Compound	Symmetry	Theory	B_0 [GPa]	measured
Mo₂BC	Cmcm	PBE0	358	-
rock salt EuSe	-	PBEsol, Reuss's bound at 300 K, on the crystal relaxed again in that	48	bulk modulus 53 GPa (cubic)
osbornite (TiN)	-	r2SCAN+D3	306	bulk modulus 270 GPa (polycrystal, 298 K)
LaPO4	P21/c	MS2	113	bulk modulus 99 GPa (monazite)
α-BeH2	Ibam	B3LYP, Reuss's bound, as under hydrostatic pressure	20	-
dolomite CaMg(CO₃)₂	-	optB88-vdW, Reuss's bound, as under hydrostatic pressure	92	bulk modulus 94 GPa (single crystal, single-crystal X-ray compression)
B2 YMg	-	SCAN	45	bulk modulus 42 GPa (Voigt average from measured stiffnesses)
layered LiCoO₂	R3̄m	revPBE+D3	158	bulk modulus 149.2 GPa